Calculations on Hf$_{3}$S$_{8}$V (P$\bar{3}$m1) (-1% biaxial strain in the (0001) plane) with rVV10 yield a perpendicular strain ε$_{⊥}$ along the (0001) normal of 0.677 %.
With DFT (PBEsol), we obtain for a 2D sheet of NTe$_{2}$TiZr (remark: doubtful) an electron work function of 4.4 eV.
With PBE+D3(BJ), we obtain for rhombohedral molybdenum disulfide (at 1 GPa) a relative volume change of -1.878 %.
With r2SCAN+D3(BJ), we obtain for ordered PtTe$_{0.5}$Se$_{1.5}$ (P2/m) (+2% biaxial strain in the (001) plane) an E(ε) − E(0) of 8.831 meV per atom and a mean in-plane stress (negative in compression) of 3.305 GPa.
Experimentally, Ag2Te (P21/c) has a Debye temperature of 150 K (α, monoclinic, 80 K). With SevenNet-0 (machine-learned potential), we obtain for beta-silver telluride a VRH shear modulus G of 11.09 GPa, a Hill Young's modulus E$_{H}$ of 30.96 GPa, a ν (Hill average) of 0.395, an isotropic aggregate V$_{P}$ of 2.816 km/s, a transverse wave speed c$_{T}$ in a polycrystalline solid of 1.172 km/s and a θ$_{D}$^el of 137.8 K.
Calculations on NaBi2 (Fd-3m) with r2SCAN meta-GGA (remark: doubtful) yield a N(E) within ~0.2 eV of E$_{F}$ of 0.575 states/eV per atom.
With PBE+D3(BJ), we obtain for Al$_{3}$As$_{2}$Sb (I$\bar{4}$m2) a lowest zone-center optical phonon frequency (negative if imaginary) of 67.86 cm-1.
With HSE03, we obtain for inverse perovskite AlNTi$_{3}$ (+1.5% biaxial strain in the (001) plane) a calculated band gap of 0.0 eV.
In the lab, unstrained AlP (cubic, F-43m) shows a density of 2.4 g/cm³ (300 K). With DFT (PBE), we obtain for zinc blende aluminum phosphide (+1.5% biaxial strain in the (001) plane) a density ρ of 2.272 g/cc, an average nearest-neighbor distance ⟨d$_{NN}$⟩ of 2.397 angstrom, a d$_{min}$(Al–first shell) of 2.397 angstrom, a largest Al–ligand distance in the first coordination shell of 2.397 angstrom and a perpendicular strain ε$_{⊥}$ along the (001) normal of -1.483 %.
With DFT (PBEsol), we obtain for Al2PAs (P3m1) (+3.6% shear strain between [1-100] and [0001]) an average nearest-neighbor distance ⟨d$_{NN}$⟩ of 2.392 angstrom, a d$_{min}$(As–first shell) of 2.425 angstrom and a largest As–ligand distance in the first coordination shell of 2.464 angstrom.
Calculations on ordered W$_{0.5}$Mo$_{0.5}$Te$_{2}$ (P$\bar{6}$m2) with PBE+D3(BJ) yield an elastic stiffness c33 of 69.69 GPa, an elastic stiffness c44 of 30.63 GPa and a ν (Hill average) of 0.171.
Calculations on P$_{2}$Sb$_{2}$Zn$_{4}$Zr (P4/mmm) with MACE-MPA-0 (machine-learned potential) yield a VRH shear modulus G of 24.78 GPa, a Hill Young's modulus E$_{H}$ of 66.66 GPa, an elastic stiffness c11 of 99.27 GPa, an elastic stiffness c12 of 51.01 GPa, an elastic stiffness c13 of 55.22 GPa and an elastic stiffness c33 of 130.3 GPa.
With HSE06@PBE, we obtain for a 2D sheet of AsGaP$_{2}$ (+1.5% uniaxial strain along a shortest lattice vector, other dimensions held) a calculated band gap of 1.1 eV.
Calculations on ordered InGa$_{0.5}$Al$_{0.5}$O$_{3}$ (Cm) (+0.8% uniaxial strain along [010]) with DFT (PBE) yield a lattice constant a of 12.57 angstrom, a unit cell dimension b of 3.264 angstrom, a lattice parameter c of 6.030 angstrom, a density ρ of 5.729 g/cc, an average nearest-neighbor distance ⟨d$_{NN}$⟩ of 1.931 angstrom and a d$_{min}$(O–first shell) of 1.803 angstrom.
As measured, Mo (Im-3m) has a shear modulus of 116 GPa (bcc), a Young's modulus of 325 GPa (293 K), a C11 of 463 GPa (bcc, single crystal, 300 K) and a C12 of 176 GPa (single crystal, 293 K, ultrasonic). Calculations on molybdenum (Mo) with DFT (PBEsol) yield a N(E) within ~0.2 eV of E$_{F}$ of 0.624 states/eV per atom, a ⟨v$_{F}$⟩ of 7.880 10⁵ m/s, a VRH shear modulus G of 125.6 GPa, a Hill Young's modulus E$_{H}$ of 327.4 GPa, an elastic stiffness c11 of 487.2 GPa and an elastic stiffness c12 of 171.9 GPa.
Calculations on N$_{4}$NbTi$_{3}$ (Pm$\bar{3}$m) with vdW-DF-C09 yield a ν (Hill average) of 0.233, an isotropic aggregate V$_{P}$ of 9.607 km/s, a transverse wave speed c$_{T}$ in a polycrystalline solid of 5.672 km/s and a θ$_{D}$^el of 876.3 K.
With GW (G₀W₀@PBE), we obtain for SSe$_{5}$ (P1) (+1% uniaxial strain along [001]) a calculated band gap of 1.8 eV.
With HSE06 hybrid DFT, we obtain for AlLuO$_{7}$Si$_{2}$ (C2/c) a calculated E$_{g}$^dir of 6.402 eV.
Calculations on C$_{3}$Si$_{5}$ (P3m1) with PET-MAD-S 1.6 (machine-learned potential) yield a ΔH$_{f}$ of 0.2 eV atom⁻¹.
Calculations on HfO$_{8}$Ta$_{3}$ (Pmmm) with DFT (PBEsol) yield a mean atomic volume of 12 A^3/atom.
Calculations on ordered Sc$_{0.8}$In$_{0.2}$N (I4/mmm) with DFT (PBE) yield a calculated band gap of 0.2 eV.
Calculations on Pb$_{4}$Se$_{4}$SnTe (R3m) (-2.25% biaxial strain in the (0001) plane, other dimensions held) with rev-vdW-DF2 yield an average nearest-neighbor distance ⟨d$_{NN}$⟩ of 3.034 angstrom, a d$_{min}$(Pb–first shell) of 3.035 angstrom and a largest Pb–ligand distance in the first coordination shell of 3.187 angstrom.
Calculations on hcp potassium (P6$_{3}$/mmc) with SevenNet-l3i5 (machine-learned potential) yield a ΔE vs. BCC of -4.72 meV per atom.
Calculations on GaInO$_{3}$ (Cm) with mBJ (remark: doubtful) yield a harmonic mean of the directional hole effective masses of 3.640 m_0.
Calculations on Pb$_{7}$S$_{4}$Se$_{3}$ (R$\bar{3}$m) (R-3m order with 14% unlike pairs) with AM05 yield a ΔH$_{f}$ of -0.5 eV atom⁻¹.
With SCAN, we obtain for Hf$_{3}$N$_{5}$Nb$_{2}$ (R$\bar{3}$m) (at 12 GPa) a calculated band gap of 0.0 eV.
Calculations on Al$_{3}$As$_{3}$Mn$_{6}$Zr (P$\bar{6}$m2) (+1.5% biaxial strain in the (0001) plane) with SCAN yield a N(E) within ~0.4 eV of E$_{F}$ of 0.391 states/eV per atom, a spin polarization near E$_{F}$ of -19.81 % and a maximum local spin moment of 2.463 μB.
In experiments on unstrained Cu2ZnSnSe4 (I-42m), the volume is 22.93 Å³/atom (diffraction). With DFT (PBE), we obtain for CZTSe (Cu$_{2}$ZnSnSe$_{4}$) (I$\bar{4}$2m) (+1% biaxial strain in the (100) plane) a mean atomic volume of 24 A^3/atom.
Calculations on NbWO5 (I4mm) (at 3 GPa) with PET-OMat-S (machine-learned potential) yield a mean atomic volume of 19 A^3/atom.
With HSE06 hybrid DFT, we obtain for ordered TlTa$_{0.5}$Nb$_{0.5}$O$_{3}$ (P4/mmm) (+3% uniaxial strain along [110]) a calculated E$_{g}$^dir of 0.568 eV.
With DFT (PBEsol), we obtain for ordered CsPbI$_{1.5}$Br$_{1.5}$ (Pmm2) a density ρ of 4.821 g/cc, an average nearest-neighbor distance ⟨d$_{NN}$⟩ of 3.184 angstrom, a lattice constant a of 6.067 angstrom, a unit cell dimension b of 8.541 angstrom, a lattice parameter c of 8.646 angstrom and an average distance from the I site to its 2 nearest neighbors of 3.107 angstrom.
Calculations on Ge$_{2}$Na$_{2}$Se$_{5}$ (Cmcm) (-1.6% uniaxial strain along [010]) with r2SCAN meta-GGA yield a calculated E$_{g}$^dir of 1.934 eV.